DFT results

Q: What does MACE-MPA-0 (machine-learned potential) give for LuAlGa2O6 (space group Cm) (remark: doubtful)?
A: The formation energy is -2.7 eV atom⁻¹.

Q: What does MACE-MPA-0 (machine-learned potential) give for InAlPAs (space group R3m) (+4.5% shear strain between [1-100] and [0001])?
A: The ΔE vs. the undeformed cell is 3.720 meV/atom and the shear component of the stress tensor is 1.059 GPa.

Q: What does MACE-MPA-0+D3(BJ) (machine-learned potential) give for zirconium diselenide (ZrSe2) (space group P-3m1)?
A: The single-crystal elastic constant C44 is 10.45 GPa and the isotropic Poisson ratio (VRH) is 0.192.

Q: What does PBEsol give for SrCo2 (space group Fd-3m)?
A: The bulk modulus is 81 GPa.

Task: estimate the rVV10 result for ordered W0.25Mo0.75 (space group P2/m).
Answer: atomic volume 16 Å^3/atom

Task: estimate the PBEsol result for BaCoSO (space group Cmcm) (uniaxially strained by +2.25% along [010], zero transverse strain).
Answer: DOS within ~0.2 eV of E_F 0.619 states/eV per atom, maximum local spin moment 2.240 Bohr magnetons, ΔE vs. the undeformed cell 2.742 meV/atom and uniaxial tensile stress (negative in compression) 2.253 GPa
In experiments on BaCoSO (Cmcm), the ordered moment is 2.75 μB (for Co, at 3.5 K, by neutron diffraction, on a powder).

Q: What does PBE give for FePtPdNi (space group Cmmm)?
A: The DOS within ~0.2 eV of E_F is 1.039 states/eV per atom, the degree of spin polarisation around E_F is -52.41 % and the maximum local spin moment is 3.037 Bohr magnetons.

Q: What does PBEsol give for NaAgH2O2 (space group Pma2) (remark: doubtful)?
A: The harmonic average of the effective mass of holes over crystal directions is 2.381 m_e.